Compound, Space group, System, Theory, Remark, Result, lab value
ordered In0.5Al0.5As0.5P0.5, Pmm2, -2% biaxial strain parallel to (001), PET-MAD-S 1.6 (machine-learned potential), -, volume 23.7 Å³/atom, -
Gd2Au2GaP, P-6m2, -, SevenNet-0 (machine-learned potential), without LO-TO splitting, highest phonon wavenumber at q = 0 (without LO–TO splitting) 237 cm^-1, -
cadmium metastannate, R32, -, MACE-MPA-0 (machine-learned potential), -, lowest Γ-point phonon frequency excluding acoustic modes (imaginary reported as negative) 74.99 cm^-1, -
SrCa3Si8, C222, "-3.6% uniaxial strain along [010], other dimensions held", GGA-PBEsol, -, mean density of states in a window of roughly ±0.4 eV centred on E_F 0.282 states/eV per atom; strain energy E_s 15.51 meV/atom; stress along the uniaxial loading direction (positive for tension) -6.846 GPa, -
InBAsSb, Pmm2, -, PET-OMat-S (machine-learned potential), doubtful: the cell is unstable against strain in DFT, K_0 59 GPa, -
IrCo3GeSi3, R3, at 5 GPa, HSE, -, theoretical minimum direct energy gap 0.154 eV, -
ZrSiC2, P3m1, -, GGA-PBEsol, -, formation energy per atom -0.03 eV/atom, -
SnCd4SeTe4, R3m, -, rev-vdW-DF2, -, crystal density 6.909 g cm⁻³; average nearest-neighbor distance 3.000 Å; a-axis length 4.292 Å; cell parameter along the c axis 52.33 Å; avg. NN distance at the Cd site (6 neighbors) 3.023 Å, -
CoCu3Al5, P2/m, P = 6 GPa, GGA-PBE, -, total magnetic moment per atom 0.02 μ_B/atom, -
YSn3, Fm-3m, P = 2 GPa, GGA-PBEsol, -, a-axis length 7.447 Å; crystal density 7.158 g cm⁻³; average nearest-neighbor distance 3.225 Å; distance from tin to the closest atom in its first coordination shell 3.225 Å; distance from Sn to its farthest first-shell neighbor 3.225 Å; volume change -3.096 %, -
anatase-type stannic oxide, -, under uniaxial strain of +3% in the [001] direction, LDA, -, volume 13.6 Å³/atom, unstrained SnO2 (P42/mnm): volume = 11.97 Å³/atom (diffraction)
RhNiCu, I4mm, -, SevenNet-0 (machine-learned potential), -, shear modulus (VRH average) 68.28 GPa; Young's modulus E in the Hill approximation 185.8 GPa; c11 345.3 GPa; c12 125.1 GPa; c13 199.5 GPa; c33 256.4 GPa, -
ordered HgS0.5Se0.5, R-3m, -, GGA-PBE, -, volume 23.1 Å³/atom, -
ordered Hf0.25Zr0.75O2, Immm, -, LDA, -, theoretical bandgap 3.50 eV, -
NiCu, Pm-3m, -, GGA-PBE, doubtful, mean density of states in a window of roughly ±0.2 eV centred on E_F 1.198 states/eV per atom; spin polarization around the Fermi energy -50.59 %, -
ordered GaTe0.5Se0.5, Fmmm, +1% biaxial strain parallel to (001), PET-OMAD-S (machine-learned potential), -, volume 24.8 Å³/atom, -
Ag3Bi2AsSe6, P-3m1, -, PET-MAD-S 1.6 (machine-learned potential), -, c44 19.61 GPa; Poisson's ratio (Voigt–Reuss–Hill average) 0.350; v_L (polycrystal) 3.401 km/s; transverse sound velocity v_t of the polycrystalline aggregate 1.632 km/s; elastic-constant Debye temperature T_D 190.1 K, -
Ge, P43212, -, GFN1-xTB (tight binding), without LO-TO splitting, highest phonon wavenumber at q = 0 (without LO–TO splitting) 216 cm^-1, "Ge (Fd-3m): highest zone-centre phonon = 300 cm⁻¹ (at room temperature, by Raman spectroscopy, on intrinsic Ge)"
Mn3Cu3SbP2, P-6, -, GGA-PBE, not the ground state, crystal density 7.124 g cm⁻³; average nearest-neighbor distance 2.418 Å; a-axis length 6.341 Å; cell parameter along the c axis 3.609 Å; avg. NN distance at the Cu site (12 neighbors) 2.687 Å, -
PbO, Pmn21, +1.6% biaxial strain in the (010) plane, rev-vdW-DF2, -, a-axis length 3.585 Å; lattice constant b 5.990 Å; cell parameter along the c axis 3.628 Å; crystal density 9.516 g cm⁻³; average nearest-neighbor distance 2.248 Å; distance from lead to the closest atom in its first coordination shell 2.248 Å, unstrained PbO (phase not stated): density = 9.5 g/cm³ (given as specific gravity)
Hf3Mo3C2N4, P3m1, +0.75% biaxial strain in the (11-20) plane, PET-MAD-S 1.6 (machine-learned potential), -, strain energy E_s 2.031 meV/atom; ⟨σ_∥⟩ (tension positive) 3.991 GPa, -
In3Te2S, I4/mmm, P = 1.5 GPa, MACE-MPA-0 (machine-learned potential), -, volume 27.9 Å³/atom, -
quartz (silicon dioxide), P3221, "(11-20) plane strained biaxially by +1.5%, remaining dimensions unchanged", GGA-PBEsol, -, average electron effective mass 0.51 m_0, "SiO2 (amorphous): electron mass = 0.5 m_e (film, tunnelling effective mass, thermally grown thin oxide, Fowler-Nordheim tunnelling)"
YBiCr2O6, R3, +2.4% biaxial strain in the (0001) plane, MACE-MPA-0 (machine-learned potential), -, strain energy E_s 12.33 meV/atom; ⟨σ_∥⟩ (tension positive) 6.400 GPa, -